Simulation summary

crystal & symmetry & system & functional & remark & result & observed \\
\hline
TiPt$_2$ & I4/mmm, #139 & - & BLYP & - & formation energy from the elements -0.88 eV/atom & - \\
ordered Hf$_{0.5}$Ti$_{0.5}$SnS$_2$Se$_2$ & P1, #1 & - & r²SCAN+D3(BJ) & - & volume per atom 23.8 A^3/atom & - \\
CaMn$_2$As$_2$ & P$\bar{3}$m1, #164 & +3% equibiaxial strain in (0001) & SevenNet-l3i5 (machine-learned potential) & not the ground state & minimum optical phonon frequency ω$_{min}$ at the Γ point (imaginary modes negative) 88.24 cm-1 & - \\
calcium fluoroberyllate & I4$_1$/a, #88 & - & PBE0 & - & volume per atom 11.0 A^3/atom & - \\
alpha-germanium & - & - & Tersoff (force field) & - & volume per atom 22.6 A^3/atom & volume = 22.63 Å³/atom (diffraction) \\
zinc-blende gallium antimonide & F$\bar{4}$3m, #216 & +1.6% equibiaxial strain in (111) & PET-OMat-S (machine-learned potential) & - & volume per atom 30.8 A^3/atom & - \\
BaLa$_2$ZrO$_6$ & R3, #146 & - & DD-RSH-CAM & - & calculated minimum direct energy gap 7.057 eV & - \\
Cs$_3$O$_4$F & I4/mmm, #139 & - & DFT-r2SCAN & - & density of states N(E) averaged over approximately E$_F$ ± 0.2 eV 1.587 states/eV per atom & - \\
ordered Ba$_{0.5}$Sr$_{0.5}$Al$_2$O$_4$ & P1, #1 & - & DFT-PBEsol & - & mean Ba–neighbor distance (5 nearest neighbors) 2.719 angstrom & - \\
ordered ZnS$_{0.25}$Se$_{0.25}$Te$_{0.5}$ & R3m, #160 & - & LAK & - & calculated minimum direct energy gap 1.140 eV & - \\
Ba$_4$Ge$_3$O$_{10}$ & I4/mmm, #139 & +1.5% axial strain along [110] at fixed cross-section & PET-MAD-S 1.6+D3(BJ) (machine-learned potential) & without LO-TO splitting & ω$_{max}$(Γ) 613 cm-1 & - \\
CdY$_3$C & Pm$\bar{3}$m, #221 & - & DFT-PBEsol & - & volume per atom 23.1 A^3/atom & - \\